Calculated properties

YVN2 (space group R-3m, No. 166)
functional: DFT (PBEsol)
remark: without LO-TO splitting
highest optical phonon frequency at Γ: 598 1/cm

Al7P2As3Bi2 (space group R3m, No. 160)
functional: SevenNet-l3i5 (machine-learned potential)
remark: without LO-TO splitting
highest optical phonon frequency at Γ: 405 1/cm

Sc2RuPt (space group P4/mmm), +2% biaxial strain in the (100) plane
functional: DFT (r2SCAN)
remark: without LO-TO splitting
highest optical phonon frequency at Γ: 316 1/cm

Zr5Ir (space group Cmmm, No. 65)
functional: PET-OMat-S (machine-learned potential)
remark: without LO-TO splitting
highest optical phonon frequency at Γ: 188 1/cm

AuCuIn2O4 (space group P-6m2, No. 187), at 4 GPa
functional: hybrid DFT (HSE06)
remark: without LO-TO splitting
highest optical phonon frequency at Γ: 736 1/cm

ordered SrS0.25Se0.75 (space group P4/mmm, No. 123)
functional: BLYP
remark: without LO-TO splitting
highest optical phonon frequency at Γ: 213 1/cm

pyrite-type OsO2
functional: DFT (r2SCAN)
remark: without LO-TO splitting
highest optical phonon frequency at Γ: 629 1/cm
experiment: OsO2 (P42/mnm): highest zone-centre phonon 725 cm⁻¹ (single crystal, 295 K, Raman)

Ge8SiC (space group Imm2, No. 44), -2.4% biaxial strain in the (001) plane
functional: PET-OMAD-S (machine-learned potential)
remark: without LO-TO splitting
highest optical phonon frequency at Γ: 525 1/cm

InSb2Te (space group P-1, No. 2)
functional: DFT (PBEsol)
remark: without LO-TO splitting
highest optical phonon frequency at Γ: 150 1/cm

GeS2 (space group Pnnm)
functional: PET-MAD-S 1.6 (machine-learned potential)
remark: without LO-TO splitting
highest optical phonon frequency at Γ: 491 1/cm

Ba2CaWO6 (space group C2/m, No. 12)
functional: DFT (PBEsol)
remark: without LO-TO splitting
highest optical phonon frequency at Γ: 814 1/cm
experiment: Ba2CaWO6 (I4/m): highest zone-centre phonon 834 cm⁻¹ (powder, Raman)

Ti2AgAl3 (space group Cmmm, No. 65), -1.5% biaxial strain in the (010) plane
functional: PET-OMat-S (machine-learned potential)
remark: without LO-TO splitting
highest optical phonon frequency at Γ: 345 1/cm